[revPBE] dioptase (CuSiO₃·H₂O): lattice parameter a = 14.902 angstrom, unit cell dimension c = 7.932 angstrom [expt.: a = 14.61, c = 7.8 Å (dioptase (phenacite type))]
[AM05] alpha-MnSO₄: lattice parameter a = 5.290 angstrom, lattice parameter b = 8.129 angstrom, unit cell dimension c = 6.828 angstrom [expt.: a = 5.267, b = 8.046, c = 6.848 Å (diffraction, on the paper's own axes)]
[DFT-LDA] ScCl₃ [R3̄]: lattice parameter a = 6.222 angstrom, unit cell dimension c = 17.026 angstrom [expt.: a = 6.38, c = 17.78 Å (α-TiCl3 type, X-ray diffraction)]
[BLYP] K₂SO₄ [Pnma]: lattice parameter a = 7.679 angstrom, lattice parameter b = 5.984 angstrom, unit cell dimension c = 10.382 angstrom [expt.: a = 7.422, b = 5.723, c = 9.998 Å (15 K, diffraction, on the paper's own axes)]
[RPBE] Ce7Ni3 [P63mc]: lattice parameter a = 9.731 angstrom, unit cell dimension c = 6.092 angstrom
[B3LYP] columbite-type NiNb₂O₆: lattice parameter a = 14.161 angstrom, lattice parameter b = 5.761 angstrom, unit cell dimension c = 5.062 angstrom [expt.: a = 14.022, b = 5.675, c = 5.015 Å (diffraction, on the paper's own axes)]
[DFT (PBE)] Na₂In₂SiS₆ [Cc]: lattice parameter a = 12.146 angstrom, lattice parameter b = 8.009 angstrom, unit cell dimension c = 12.463 angstrom, angle β between lattice vectors a and c = 108.14 °
[PBE0] BiSeI [Pnma]: lattice parameter a = 8.802 angstrom, lattice parameter b = 4.227 angstrom, unit cell dimension c = 11.690 angstrom [expt.: a = 8.707, b = 4.22, c = 10.584 Å (on the paper's own axes)]
[HSE06 hybrid DFT] Th₂S₃ [Pnma]: lattice parameter a = 10.811 angstrom, lattice parameter b = 3.917 angstrom, unit cell dimension c = 10.924 angstrom [expt.: a = 10.99, b = 3.96, c = 10.85 Å (diffraction, on the paper's own axes)]
[PBE0] triclinic Ag₂Mo₂O₇ (remark: it relaxed far from the starting structure): lattice parameter a = 6.036 angstrom, lattice parameter b = 9.428 angstrom, unit cell dimension c = 7.702 angstrom, interaxial angle alpha = 115.07 °, angle β between lattice vectors a and c = 91.81 °, angle between the a and b axes = 122.71 ° [expt.: a = 6.097, b = 7.507, c = 7.678 Å (295 K, powder XRD, on the paper's own axes)]
[vdW-DF2] NbBr5 [P-1]: lattice parameter a = 6.706 angstrom, lattice parameter b = 7.316 angstrom, unit cell dimension c = 9.986 angstrom, interaxial angle alpha = 108.64 °, angle β between lattice vectors a and c = 90.90 °, angle between the a and b axes = 116.26 °
[PBE0] fluorite-type LuH₂: lattice parameter a = 5.025 angstrom [expt.: a = 5.033 Å (diffraction)]